Computed values

When unstrained Cu2CdGeS4 (Pmn21) is measured, the volume is 19.85 Å³/atom (diffraction). When wurtzite-stannite Cu2CdGeS4 [Pmn2_1] (+1% (010) biaxial strain) is calculated with PET-MAD-S 1.6 (machine-learned potential), the mean atomic volume is 20.0 Å³/atom.
When Br2 Cl2 Cr1 Rb2 [I4/mmm] (antiferromagnetic order between adjacent (001) planes) is calculated with PBEsol+U+SOC, the density of states within about 0.4 eV of the Fermi energy is 0.130 states/eV per atom, the largest single-site spin moment (m_max) is 3.899 Bohr magnetons and the largest absolute orbital contribution to an atom's magnetic moment is 0.013 Bohr magnetons.
When Sc2CoSiGe [C2/m] is calculated with LDA, the density of states within about 0.2 eV of the Fermi energy is 0.651 states/eV per atom.
When Co4 Mo1 Rh1 Ru1 Ta1 [Amm2] (-1.5% [100] uniaxial strain) is calculated with PBEsol, the mean atomic volume is 12.2 Å³/atom.
When Al3 As4 In3 P2 [P3m1] (-1.5% (0001) biaxial strain) is calculated with SevenNet-l3i5 (machine-learned potential), the mean atomic volume is 24.9 Å³/atom.
When Hg8SeS3Te4 [C2] is calculated with PET-OMat-S (machine-learned potential), the heat of formation is -0.14 eV atom⁻¹.
We ran PBEsol on HfZr2VN4 [Cm] and found that its heat of formation is -1.69 eV atom⁻¹.
When Ag4 Au3 In3 Pd2 [P3m1] is calculated with PBEsol, the heat of formation is -0.05 eV atom⁻¹.
We ran MACE-MPA-0 (machine-learned potential) on ZrCu2Pb [P63/mmc] and found that its heat of formation is -0.03 eV atom⁻¹.
When unstrained InN (P63mc) is measured, the volume is 15.39 Å³/atom (diffraction). We ran AM05 on InN [P42/mnm] (-1.5% biaxial strain in the (001) plane) and found that its mean atomic volume is 16.0 Å³/atom.
In the lab, Cu2CdSiS4 (wurtz-stannite, Pmn21) shows a band gap of 2.45 eV (300 K, indirect). We ran DD-r²SCANH on Cu2CdSiS4 [I-42m] and found that its calculated band-gap energy is 2.34 eV.
When spinel ZnGa2O4 [Fd-3m] is calculated with GW (G0W0 from PBEsol), the calculated band-gap energy is 4.32 eV.
When Mg3Cd3Se2Te4 [P3m1] is calculated with TASK, the electron effective mass m* is 0.23 m0.
When C1 N3 Ti4 [Cmmm] is calculated with PET-MAD-S 1.6 (machine-learned potential), the heat of formation is -1.79 eV atom⁻¹.
We ran PBEsol on Mo2 O6 Ti1 V1 [R3] (remark: doubtful) and found that its heat of formation is -2.18 eV atom⁻¹.
When Pd1 Si1 Zr1 [Pnma] (+4.5% (001) biaxial strain) is calculated with HSE06, the mean atomic volume is 17.3 Å³/atom.